Formula; Space group; Case; Method; Result; measured
tetragonal ordered Mg0.5Zn0.5Te; No. 115; -1.5% biaxial strain in the (001) plane; PBEsol on HSE06 bands with spin–orbit coupling; "electron mobility at 300 K (mean over directions) 707.6 cm²/(V s); electron mobility at 300 K (in the strained plane, on average) 716.5 cm²/(V s); electron mobility at 300 K (normal to the strained plane) 689.9 cm²/(V s); hole mobility at 300 K (mean over directions) 98.74 cm²/(V s); hole mobility at 300 K (in the strained plane, on average) 113.5 cm²/(V s); hole mobility at 300 K (normal to the strained plane) 69.33 cm²/(V s)"; -
cubic boron monoarsenide; -; +4.5% uniaxial strain along [111]; PBE+D3(BJ); "hole mass (harmonic mean over directions) 0.243 m_e; energy relative to the unstrained cell 26.63 meV/atom; uniaxial stress, positive in tension 13.53 GPa"; -
2H-LiNbS2; No. 194; at 3 GPa; TASK; hole mass (harmonic mean over directions) 0.505 m_e; -
wurtzite beryllium monoxide; -; at 20 GPa; DFT-PBEsol; "shear modulus (Hill average) 167.3 GPa; Young's modulus (Hill average) 421.4 GPa; elastic constant C11 529.7 GPa; elastic constant C12 196.1 GPa; elastic constant C13 147.6 GPa"; "BeO (P63mc): C13 = 88.5 GPa (at room temperature, on a single crystal); BeO (P63mc) at ambient pressure: Young's modulus = 386 GPa (powder, 273 K, resonant vibration data from the literature), C12 = 126.5 GPa (single crystal, 300 K); BeO (bromellite, P63mc) at ambient pressure: shear modulus = 161.8 GPa (ultrasonic), C11 = 470 GPa (298 K)"
cubic palladium (Pd); No. 225; +2.25% biaxial strain in the (001) plane, other dimensions held; WC; "density of states within about 0.2 eV of the Fermi level 2.255 states/eV per atom; mean Fermi velocity 2.803 10⁵ m/s; Drude plasma energy (mean over directions) 7.045 eV; Drude plasma energy (in the basal plane) 7.041 eV; Drude plasma energy (along c) 7.053 eV; resistivity times mean free path, ρλ (mean over directions) 4.241 10⁻¹⁶ Ω m²"; unstrained Pd (Fm-3m): plasma energy = 6.5 eV (crystalline, Drude range up to 0.16 eV, damping 0.16 eV, optical), plasma energy = 5.5 eV, plasma energy = 5.67 eV (from infrared Drude fit, optical)
zinc-blende cadmium(II) selenide; No. 216; -2.4% uniaxial strain along [001]; DFT-PBEsol; "hole mass (harmonic mean over directions) 0.112 m_e; shear modulus (Hill average) 15.15 GPa; Young's modulus (Hill average) 41.51 GPa; energy relative to the unstrained cell 1.246 meV/atom; uniaxial stress, positive in tension -0.542 GPa"; "CdSe (F-43m): Young's modulus = 53 GPa (film, on GaSb (211)B substrate, nanoindentation); unstrained CdSe (P63mc): hole mass = 0.6 m_e (density-of-states), shear modulus = 15 GPa (polycrystal, 298 K)"
rock-salt potassium fluoride; -; -; DFT-PBEsol; calculated band gap 6.19 eV; band gap = 10.8 eV
wurtzite ZnS; P63mc; -; DFT-PBE; mean electron mass 0.17 electron masses; electron mass = 0.28 m_e (experimental value quoted from Madelung's 1992 compilation)
vacancy-ordered double perovskite rubidium hexachlorotitanate(IV); -; -; DFT-PBEsol; volume 26.8 Å³ per atom; volume = 27.13 Å³/atom (diffraction)
hexagonal tricopper phosphide (Cu3P); No. 194; -; DFT-PBEsol; "density 7.434 g/cm³; mean distance to the nearest neighbour 2.311 Å; lattice constant a 4.013 Å; lattice constant c 7.098 Å; mean distance from the Cu site to its first shell of neighbours 2.553 Å"; Cu3P (P63cm): density = 7.147 g/cm³
monoclinic Cs2KLa3S6; No. 12; -; DFT-PBEsol; bulk modulus 40 GPa; -
cubic AuAgIn; No. 216; -; PET-MAD-S 1.6 (machine-learned potential); energy of formation -0.08 eV per atom; -